## MgIn9Ga2 (space group P4/mmm), neutral In vacancy (site 3 of 4), 24-atom cell
HSE06 results
density of states within about 0.4 eV of the Fermi level: 0.412 states/eV per atom

## monoclinic AcNa2Se4Y (space group P2/m), neutral Se monovacancy (next to 2 Ac, 3 Na and 1 Y), 32 atoms/cell
AK13 results
remark: doubtful: the run may have ended in a false, metastable or unconverged electronic or spin state
largest spin moment on one atom: 0.004 μB

## cubic MnTiW2 (space group F-43m)
optB86b-vdW results
density of states within about 0.2 eV of the Fermi level: 0.628 states/eV per atom
mean Fermi velocity: 4.580 10⁵ m/s

## Sc2S2Te (space group Immm)
MACE-MPA-0 (machine-learned potential) results
volume: 25 Å³/atom

## tetragonal Au4InZn3 (space group P4/mmm), neutral Zn monovacancy (site 1 of 3), 32 atoms/cell
r²SCAN results
mean outward shift of the defect site's first shell of neighbours: -0.048 Å
largest shift of a host atom: 0.059 Å

## RuPdGa2 (space group P4/mmm), (110) surface, 6.5 Å film
HSE06 results
density of states within about 0.2 eV of the Fermi level: 0.346 states/eV per atom

## rhombohedral Pd2PtSe3Te3 (space group R3), sheet, layer count 1
r2SCAN+D3(BJ) results
cleavage energy: 0.7 J/m2

## trigonal mercuric bromide (HgBr2) (space group P-3m1), neutral Cu interstitial, 27 atoms/cell
r²SCAN results
remark: doubtful: the moment doesn't fit the electron count, so bands are partly filled on this k-mesh
computed widest gap near the Fermi level: 0.925 eV
computed gap between filled and empty levels: 0.000 eV
experiment: undoped HgBr2 (Cmc21): band gap = 3.3 eV

## tetragonal GaGeLaPd2 (space group P4/nmm), neutral C interstitial, 30 atoms/cell
optB88-vdW results
density of states within about 0.4 eV of the Fermi level: 0.585 states/eV per atom

## trigonal AlAs2In2N (space group P3m1), (11-20)-oriented surface, 5.9 Å thick
HSEsol results
ionization energy: 5.5 eV

## InSn3 (space group P-6m2), (11-20) surface, 8.2 Å film
r²SCAN results
computed band gap: 0.0 eV

## tetragonal AuNiPd2 (space group P4/mmm), (110)-oriented surface, 5.9 Å thick
PBEsol+DMFT results
largest lasting moment of a d shell in the paramagnet: 0.900 μB
largest instantaneous moment of a d shell: 1.060 μB

## Co5Pt3Ni6 (space group P3m1)
LDA results
density of states within about 0.4 eV of the Fermi level: 1.309 states/eV per atom
spin polarisation near the Fermi level: -58.55 %
largest spin moment on one atom: 1.774 μB

## tetragonal Al4Cu3Mn (space group P4/mmm)
r2SCAN+rVV10 results
density of states within about 0.4 eV of the Fermi level: 0.273 states/eV per atom
spin polarisation near the Fermi level: -16.82 %
largest spin moment on one atom: 3.076 μB

## monoclinic Cl6HgPt (space group C2/m), sheet, 3 layers thick
rVV10 results
computed smallest direct gap: 1.092 eV

## cubic CoCs3H6 (space group Fm-3m), (110)-oriented surface, 6.2 Å thick
r²SCAN results
ionization energy: 2.0 eV

## Hf5TaFe4 (space group P4/mmm), (110) surface, 4.4 Å film
HSE06 results
computed band gap: 0.0 eV

## beta-bismuth niobate, Gd replacing Bi (6-fold site), 1 out of 4
r²SCAN results
remark: doubtful: it includes the strain energy of another functional's geometry
substitution energy: -6.3 eV

## Mn6CoPt (space group P4/mmm)
LDA results
density of states within about 0.4 eV of the Fermi level: 1.500 states/eV per atom
spin polarisation near the Fermi level: 4.43 %
largest spin moment on one atom: 0.710 μB

## hexagonal CTi2V (space group P63/mmc)
HSEsol results
density of states within about 0.2 eV of the Fermi level: 0.718 states/eV per atom

## monoclinic BaCs2S4Sn2 (space group C2/m), (010)-oriented surface, 6.2 Å thick
r2SCAN+SOC results
remark: doubtful: it includes the strain energy of another functional's geometry
surface energy: 0.3 J/m2

## rhombohedral CoIr2Pt (space group R3m), (11-20)-oriented surface, 8.1 Å thick
HISS results
remark: doubtful: it includes the strain energy of another functional's geometry
surface energy: 2.7 J/m2

## orthorhombic Co4FePd4Pt (space group Pmm2)
EAM (force field) results
transverse speed of sound in a polycrystal: 2.335 km/s
elastic Debye temperature: 331.6 K

## monoclinic HgNaSe (space group C2/m)
r2SCAN-L results
remark: doubtful: it includes the strain energy of another functional's geometry
energy of formation: -0.6 eV/atom